DFT results

Task: estimate the PBEsol result for CaO (+1.5% uniaxial strain along [001]) (remark: without LO-TO splitting).
Answer: highest optical phonon frequency at Γ 283 cm⁻¹
As measured, unstrained CaO (Fm-3m) has a highest zone-centre phonon of 311 cm⁻¹.

Q: What does PET-OMAD-S (machine-learned potential) give for rhombohedral Al4C3 in R-3m (at 10 GPa)?
A: The B0 is 199 GPa.
As measured, Al4C3 (R-3m) at ambient pressure has a bulk modulus of 233 GPa.